Simulation summary

According to DFT-r2SCAN, cadmium uranate (space group Cmmm) has a formation energy of -2.66 eV per atom.

According to DFT-r2SCAN, Ag4CuI4Br (space group I-4) has a formation energy of -0.31 eV per atom.

At the r²SCAN+rVV10 level, Ba2MgZnS4 (space group Cm) shows a volume of 25.2 Å³ per atom.

According to r²SCAN+rVV10, Tl4BaV2O8 (space group Cm) has a volume of 19.3 Å³ per atom.

At the DFT-r2SCAN level, LiSiAsSe (space group P3m1) shows a computed least direct gap of 1.03 eV.

At the r²SCAN+rVV10 level, KSb4O6Br (space group P6/mmm) shows a formation energy of -1.46 eV per atom.

At the r²SCAN, from the optical spectrum level, Li2Hg2Al (space group R-3m) shows a plasma energy of the free electrons of 6.61 eV.

According to DFT-HSE06, Ag2ZnTiS4 (space group I-4) has a computed least direct gap of 2.55 eV.

At the linear response in r²SCAN level, SmRh3B2 (space group P6/mmm) shows an electron-phonon coupling λ of 0.72.

According to DD-r²SCANH with spin-orbit coupling, barium tellurite (space group R3m) has an excess of the least direct gap over the band gap by DD-r2SCANH of 0.00 eV.

In experiments on SbI3 (R-3), the electronic permittivity is 4.4 (along c). At the DFT-r2SCAN level, antimony triiodide (space group C2/m) shows an electronic permittivity of 6.13.

At the r²SCAN+rVV10 level, LuBiSe (space group P4/nmm) shows a net magnetic moment of 0.00 μB per atom.

At the DFT-r2SCAN level, GaSiP (space group P3m1) shows a computed band gap of 1.29 eV.

According to Slack's formula on r²SCAN's elastic constants, defect pyrochlore sodium antimonate has a lattice thermal conductivity at 300 K by Slack's formula of 12.9 W/(m K).

According to DFT-HSE06, SrAlTcO6 (space group P312) has a computed least direct gap of 2.52 eV.

According to DFT-r2SCAN, Pd9HgTlPb (space group I4mm) has a formation energy of -0.23 eV per atom.

According to DFT-r2SCAN, Rb3CrN3 (space group P-1) has a volume of 22.1 Å³ per atom.

At the DFT-PBE level, Li8Pb5 (space group I4/mmm) shows a formation energy of -0.29 eV per atom.

At the DFT-PBE level, Ca4Cd3Bi (space group P4/mmm) shows a net magnetic moment of 0.00 μB per atom.

Experimentally, HgI2 (phase not stated) has an electron mass of 0.36 m_e (in the basal plane, polaron mass, at 5 K or lower, cyclotron resonance) and a hole mass of 1.025 m_e (in the basal plane, polaron mass, at 5 K or lower, cyclotron resonance). According to r²SCAN+rVV10, HgI2 (space group P-3m1) has a density-of-states mass of the electrons of 1.66 mₑ, an electron mass in the lightest direction of 0.42 mₑ, an electron mass in the heaviest direction of 0.65 mₑ, an electrons' distance to the next band at their edge of 3.80 eV, a density-of-states mass of the holes of 3.31 mₑ and a hole mass in the lightest direction of 0.59 mₑ.

At the r²SCAN+rVV10 level, Zn3Ge2Te5 (space group R3m) shows a formation energy of -0.31 eV per atom.

According to DFT-r2SCAN, CaBePH (space group P63mc) has a volume of 13.8 Å³ per atom.

At the rev-vdW-DF2 level, NH3OF4 (space group R3) shows a volume of 13.7 Å³ per atom.

According to DFT-r2SCAN, Cs3AgO (space group P63/mmc) has an electronic permittivity by r2SCAN of 5.02.